Computed values

Cu2ZnSnS4 in I-4, +2% uniaxial strain along [001] by r2SCAN -> lowest optical phonon frequency at Γ (imaginary shown as negative) 78.10 cm^-1
RuGa$_2$ in Fddd, at 4.5 GPa by HSE06 -> maximum first-shell bond length around ruthenium 2.715 Å, volumetric strain -2.323 %
GaAl3As3Sb in R3m by GFN1-xTB (tight binding) -> average volume per atom 23.2 Å³/atom
MgYAuGa in F$\bar{4}$3m, +1% uniaxial strain along [110] by LDA (remark: doubtful) -> density of states N(E) averaged over approximately E$_F$ ± 0.2 eV 0.327 states/eV per atom, average electron speed at the Fermi level 8.354 10⁵ m/s
TiNbAl in Imm2 by PBEsol+DMFT -> largest long-lived d-shell local moment in the paramagnetic state 0.148 μ_B, highest instantaneous on-site magnetic moment of the d electrons 1.764 μ_B, quasiparticle mass enhancement 1.146
WPd$_6$Zn in P4/mmm by r2SCAN -> formation energy -0.23 eV atom⁻¹
RbKAs2F8 in C2 by HSE06+BSE -> ground-state direct-exciton binding energy 2.238 eV, excitation energy of the lowest-lying bright excitonic state 4.165 eV, refractive index at λ = 589 nm from the Bethe–Salpeter equation 1.607
ScGaCO in P6$_3$mc by r2SCAN -> formation energy -1.60 eV atom⁻¹
TaPd$_2$ in Cmcm, +0.8% biaxial strain in the (001) plane by PBEsol -> unit-cell edge length a 8.426 Å, b-axis length 4.768 Å, unit-cell edge length c 4.670 Å, ρ 13.94 g/cm³, average nearest-neighbor distance 2.700 Å, d$_{min}$(Ta–first shell) 2.700 Å
hexagonal gadolinium oxide, +3.38% shear strain between [1-100] and [0001] by MACE-MPA-0 (machine-learned potential) -> lowest optical phonon frequency at Γ (imaginary shown as negative) 91.80 cm^-1
Sr$_2$Fe$_2$OSe$_2$F$_2$ in I4/mmm, at 4 GPa by PBEsol+SOC -> density of states N(E) averaged over approximately E$_F$ ± 0.2 eV 0.490 states/eV per atom, largest single-site spin moment (m$_{max}$) 3.337 μ_B, maximum magnitude of the site-projected orbital moment 0.055 μ_B
ZnIn2GeO6 in R3 by r2SCAN -> unit-cell edge length a 5.273 Å, unit-cell edge length c 13.94 Å, ρ 6.882 g/cm³, average nearest-neighbor distance 1.964 Å
Hf3VC2N2 in P4mm by SCAN (remark: doubtful: the run may have ended in a false, metastable or unconverged electronic or spin state) -> density of states N(E) averaged over approximately E$_F$ ± 0.2 eV 0.419 states/eV per atom, largest single-site spin moment (m$_{max}$) 0.021 μ_B
NiPtAl$_2$ in Fm$\bar{3}$m by HSE06 (remark: without LO-TO splitting) -> ω$_{max}$(Γ) 318 cm^-1
Cs2ZnCl3F2 in Amm2 by r2SCAN -> average volume per atom 27.3 Å³/atom
KRb3Zn2Se4 in Cm by r²SCAN+D3(BJ) -> conduction-band effective mass 0.25 m0
Ti2Co in I4/mcm, on the lattice of Zr2Co by TPSS -> density of states N(E) averaged over approximately E$_F$ ± 0.2 eV 1.373 states/eV per atom
ordered Zr$_{1.5}$Ti$_{0.5}$N in Amm2 by TM -> average volume per atom 15.1 Å³/atom
infinite-layer SrCuO2 in P4/mmm, +0.75% uniaxial strain along [100] by PBEsol (remark: without LO-TO splitting) -> ω$_{max}$(Γ) 527 cm^-1; vs observed: unstrained SrCuO2 (Cmcm): highest zone-centre phonon 580 cm⁻¹ (single crystal, polarized far-infrared reflectivity fit)
ordered PtSi$_{0.25}$Ge$_{0.75}$ in Pmm2 by r2SCAN (remark: without LO-TO splitting) -> ω$_{max}$(Γ) 361 cm^-1
Ti$_2$Ge in I4/mmm by mBEEF (remark: doubtful: it includes the strain energy of another functional's geometry) -> formation energy -0.50 eV atom⁻¹
CsYIn$_2$BrCl$_5$ in P1 by r2SCAN -> conduction-band effective mass 0.94 m0
Mg2Sc2MoWO8 in C2/m by LDA (remark: not the ground state) -> largest single-site spin moment (m$_{max}$) 0.000 μ_B
TiWSi in I4mm by r2SCAN -> formation energy -0.33 eV atom⁻¹
PdPt$_5$Ag$_2$ in Immm by PBEsol -> speed of sound (longitudinal, polycrystalline) 4.312 km/s, transverse acoustic velocity v$_T$ in polycrystalline form 2.033 km/s, θ$_D$ from elastic constants 274.8 K
Rh3P2 in P-4m2 by BEEF-vdW -> formation energy -0.66 eV atom⁻¹
Mg$_2$Zn$_4$S$_5$Te in P3 by r2SCAN -> static dielectric constant κ 8.4
BeMg$_4$Se$_5$ in I$\bar{4}$ by r2SCAN (remark: without LO-TO splitting) -> ω$_{max}$(Γ) 436 cm^-1
TaIrCoAl in R3m, -2% biaxial strain in the (110) plane by r2SCAN -> unit-cell edge length a 4.280 Å, unit-cell edge length c 10.63 Å, ρ 13.65 g/cm³, average nearest-neighbor distance 2.592 Å, d$_{min}$(Ir–first shell) 2.597 Å, maximum first-shell bond length around iridium 2.661 Å
ordered Zr$_{0.5}$Ti$_{0.5}$Zn$_5$ in C2/m by PET-OMat-S (machine-learned potential) -> transverse acoustic velocity v$_T$ in polycrystalline form 2.609 km/s, θ$_D$ from elastic constants 345.7 K
CaAc$_2$O$_4$ in I4/mmm by HSE06 (remark: without LO-TO splitting) -> ω$_{max}$(Γ) 642 cm^-1
In2Al2P3As in P3m1 by r²SCAN+rVV10 -> formation energy -0.49 eV atom⁻¹